Computed values

α-Ta2C (P-3m1), Ga substituting for Ta, 5.56% Ga; r²SCAN; density of states within about 0.4 eV of the Fermi level: 0.259 states/eV per atom
Ti₂Ni₃Si₄ (P-3m1); HISS; density of states within about 0.4 eV of the Fermi level: 0.287 states/eV per atom
MoAl3Cu2 (Imm2); HSE; density of states within about 0.4 eV of the Fermi level: 0.238 states/eV per atom
Sc₂IrCo (P4/mmm); r²SCAN+rVV10; density of states within about 0.4 eV of the Fermi level: 0.378 states/eV per atom; spin polarisation near the Fermi level: 3.76 %; largest spin moment on one atom: 1.209 μB
CsF2 (I4/mmm); LDA; density of states within about 0.4 eV of the Fermi level: 0.470 states/eV per atom
Au₅Ag₄Zn₄ (P-1), neutral Au self-interstitial (Auᵢ), 26-atom cell; HISS (remark: doubtful: the cell, or its vacuum, may be too small for this result); density of states within about 0.4 eV of the Fermi level: 0.208 states/eV per atom
RbCo₂Se₂ (I4/mmm); GGA-PBEsol; density of states within about 0.4 eV of the Fermi level: 0.853 states/eV per atom; spin polarisation near the Fermi level: 24.59 %; largest spin moment on one atom: 0.807 μB [observed: ordered moment = 0.59 μB (single crystal, for Co, SQUID-VSM magnetisation)]
YPtGa₄ (P2₁/m), neutral Y-on-Ga antisite defect (Y(Ga)) (5-fold site), 24-atom cell; r²SCAN+SOC; density of states within about 0.4 eV of the Fermi level: 0.291 states/eV per atom
Hf₅ZrAl₂C₂ (Amm2); HSE12s; density of states within about 0.4 eV of the Fermi level: 0.439 states/eV per atom
Pt₄SSe₅Te₂ (P3m1); LDA; density of states within about 0.4 eV of the Fermi level: 0.330 states/eV per atom
La4CuZn (P4/mmm), neutral Cu-on-Zn antisite, 24-atom cell; r²SCAN; density of states within about 0.4 eV of the Fermi level: 1.226 states/eV per atom
Ti₅Mo₃C₂N₂ (C2), P incorporated on the C sublattice (P(C)) (next to 3 Mo and 3 Ti), 1 in 6; HSE; density of states within about 0.4 eV of the Fermi level: 0.417 states/eV per atom
Sc₄As₃Se (Cmmm); MS1; density of states within about 0.4 eV of the Fermi level: 0.249 states/eV per atom
Sr₂PdPt₃Sb₄ (P-4m2), neutral Pd-on-Sb antisite defect (Pd(Sb)) (site 3 of 3), 30-atom cell; HSE; density of states within about 0.4 eV of the Fermi level: 0.376 states/eV per atom
HfWSi (Pnma); GGA-PBEsol; density of states within about 0.4 eV of the Fermi level: 0.396 states/eV per atom
ordered Ta₁.₅Nb₁.₅In (I4mm); LDA; density of states within about 0.4 eV of the Fermi level: 0.653 states/eV per atom